- PtKCsF$_6$ (space group F$\bar{4}$3m): PET-OMAD-S+D3(BJ) (machine-learned potential) Voigt–Reuss–Hill shear modulus 8.04 GPa, modulus of elasticity (Hill average) 21.23 GPa, C11 29.75 GPa, C12 14.64 GPa, C44 8.38 GPa
- InAlN2 (space group P3m1): PET-OMAD-S (machine-learned potential) Voigt–Reuss–Hill shear modulus 70.97 GPa, modulus of elasticity (Hill average) 185.4 GPa, C11 253.0 GPa, C12 115.0 GPa, C13 94.17 GPa, C33 325.1 GPa
- Cr$_2$NbHf$_2$N$_5$ (space group R3m): MACE-MPA-0 (machine-learned potential) Voigt–Reuss–Hill shear modulus 109.8 GPa, modulus of elasticity (Hill average) 286.2 GPa, C11 397.9 GPa, C12 183.0 GPa, C13 174.6 GPa, C33 330.1 GPa
- GaIn$_3$S$_4$ (space group P3m1): MACE-MPA-0+D3(BJ) (machine-learned potential) Voigt–Reuss–Hill shear modulus 21.65 GPa, modulus of elasticity (Hill average) 53.18 GPa, C11 79.29 GPa, C12 27.62 GPa, C13 5.37 GPa, C33 64.46 GPa
- Al$_3$ScN$_4$ (space group Pm$\bar{3}$m): PET-OMat-S (machine-learned potential) Voigt–Reuss–Hill shear modulus 174.8 GPa, modulus of elasticity (Hill average) 414.9 GPa, C11 386.8 GPa, C12 137.4 GPa, C44 219.2 GPa
- Cs4SeS4 (space group P-43m): DFT (PBEsol) Voigt–Reuss–Hill shear modulus 6.76 GPa, modulus of elasticity (Hill average) 17.49 GPa, C11 26.14 GPa, C12 8.25 GPa, C44 5.59 GPa
- Ru$_2$LaKO$_6$ (space group P4/mmm): SevenNet-l3i5 (machine-learned potential) Voigt–Reuss–Hill shear modulus 58.66 GPa, modulus of elasticity (Hill average) 157.6 GPa, C11 270.5 GPa, C12 93.32 GPa, C13 132.4 GPa, C33 251.1 GPa
- Au$_5$Ni$_3$ (space group P4mm): EAM (force field) Voigt–Reuss–Hill shear modulus 31.00 GPa, modulus of elasticity (Hill average) 86.99 GPa, C11 193.4 GPa, C12 120.3 GPa, C13 143.4 GPa, C33 152.8 GPa
- Cd4S2SeTe (space group Cm): Stillinger-Weber (force field) Voigt–Reuss–Hill shear modulus 31.14 GPa, modulus of elasticity (Hill average) 78.29 GPa
- Pd$_3$Ti$_3$GeSi$_2$ (space group P$\bar{6}$2m): PET-OMat-S (machine-learned potential) Voigt–Reuss–Hill shear modulus 60.43 GPa, modulus of elasticity (Hill average) 160.4 GPa, C11 225.8 GPa, C12 112.0 GPa, C13 130.6 GPa, C33 195.7 GPa
- InGaAsSb (space group P3m1): DFT (PBEsol) Voigt–Reuss–Hill shear modulus 27.77 GPa, modulus of elasticity (Hill average) 70.98 GPa, C11 94.28 GPa, C12 37.88 GPa, C13 25.54 GPa, C33 113.1 GPa
- Al$_2$Ga$_4$SbAs$_5$ (space group P3m1): GFN1-xTB (tight binding) Voigt–Reuss–Hill shear modulus 19.21 GPa, modulus of elasticity (Hill average) 52.00 GPa, C11 82.56 GPa, C12 59.35 GPa, C13 31.75 GPa, C33 122.2 GPa
- rocksalt caesium bromide: DFT (r2SCAN) Voigt–Reuss–Hill shear modulus 5.34 GPa, modulus of elasticity (Hill average) 13.95 GPa, total energy with respect to the CsCl structure type 5.44 meV atom⁻¹, Voigt-Reuss-Hill Poisson ratio ν$_{VRH}$ 0.307, longitudinal wave velocity of the polycrystalline aggregate 2.304 km/s; vs observed: CsBr (CsCl structure, Pm-3m): shear modulus = 8.85 GPa (polycrystal, 298 K, Voigt-Reuss-Hill average of single-crystal constants, from single-crystal elastic constants); CsBr (CsCl type, Pm-3m): longitudinal speed of sound = 2.478 km/s (single crystal, 298 K, Hill average of single-crystal constants, ultrasonic pulse); CsBr (Pm-3m): Young's modulus = 22.3 GPa (polycrystal, 300 K, Hill average computed from single-crystal elastic constants), Poisson's ratio = 0.257 (polycrystal, 300 K, Hill average computed from single-crystal elastic constants)
- PtCo3SiS2 (space group R-3m): MACE-MPA-0 (machine-learned potential) Voigt–Reuss–Hill shear modulus 39.57 GPa, modulus of elasticity (Hill average) 106.4 GPa, C11 187.6 GPa, C12 96.88 GPa, C13 86.06 GPa, C33 132.5 GPa
- CuPt-ordered Ga2PAs (space group R3m), on the lattice of Al2PAs: GFN1-xTB (tight binding) Voigt–Reuss–Hill shear modulus 37.90 GPa, modulus of elasticity (Hill average) 99.99 GPa, C11 150.8 GPa, C12 67.29 GPa, C13 58.76 GPa, C33 158.2 GPa
- TiAl$_4$C$_4$ (space group P$\bar{3}$m1): SevenNet-l3i5 (machine-learned potential) Voigt–Reuss–Hill shear modulus 109.5 GPa, modulus of elasticity (Hill average) 270.0 GPa, C11 331.0 GPa, C12 133.7 GPa, C13 66.19 GPa, C33 325.5 GPa
- Al$_2$AsSb (space group R3m), P = 2 GPa: PET-OMat-S (machine-learned potential) Voigt–Reuss–Hill shear modulus 31.66 GPa, modulus of elasticity (Hill average) 81.63 GPa, C11 111.2 GPa, C12 42.23 GPa, C13 37.67 GPa, C33 123.4 GPa
- InPdK (space group F$\bar{4}$3m): SevenNet-0 (machine-learned potential) Voigt–Reuss–Hill shear modulus 10.72 GPa, modulus of elasticity (Hill average) 28.86 GPa, C11 59.76 GPa, C12 17.03 GPa, C44 6.49 GPa, Voigt-Reuss-Hill Poisson ratio ν$_{VRH}$ 0.346
- gallium mononitride: DFT (PBE) Voigt–Reuss–Hill shear modulus 101.4 GPa, modulus of elasticity (Hill average) 253.3 GPa, C11 311.5 GPa, C12 109.5 GPa, C13 78.10 GPa; vs observed: shear modulus = 118 GPa, Young's modulus = 308 GPa (single crystal), C11 = 374 GPa (wurtzite), C12 = 145 GPa (single crystal, 300 K), C13 = 106 GPa (single crystal, 300 K)
- In$_6$P$_5$N (space group P31m): GFN1-xTB (tight binding) Voigt–Reuss–Hill shear modulus 24.90 GPa, modulus of elasticity (Hill average) 66.42 GPa, C11 101.9 GPa, C12 51.62 GPa, C13 42.56 GPa, C33 123.4 GPa
- TaW3Ge2Si6 (space group Cm): PET-MAD-S 1.6 (machine-learned potential) Voigt–Reuss–Hill shear modulus 156.4 GPa, modulus of elasticity (Hill average) 364.0 GPa
- Zn$_5$S$_2$SeTe$_2$ (space group C222$_1$): MACE-MPA-0 (machine-learned potential) Voigt–Reuss–Hill shear modulus 22.16 GPa, modulus of elasticity (Hill average) 58.23 GPa, highest Γ-point phonon frequency of the simulation cell 270.4 cm⁻¹, ΔE vs. Imm2 order -1.596 meV atom⁻¹
- In2O3 (space group Pbcn): MACE-MPA-0 (machine-learned potential) Voigt–Reuss–Hill shear modulus 66.88 GPa, modulus of elasticity (Hill average) 175.6 GPa; vs observed: In2O3 (phase not stated): Young's modulus = 160.03 GPa (film, 298 K, crystallised by plasma bombardment at -800 V bias, on glass, 30 nm indentation depth, nanoindentation)
- lanthanum(III) oxide (space group P$\bar{3}$m1), with the lattice vectors of Gd$_2$O$_3$: CHGNet 0.3.0 (machine-learned potential) Voigt–Reuss–Hill shear modulus 45.72 GPa, modulus of elasticity (Hill average) 127.2 GPa, C11 307.6 GPa, C12 227.5 GPa, C13 168.1 GPa, C33 174.3 GPa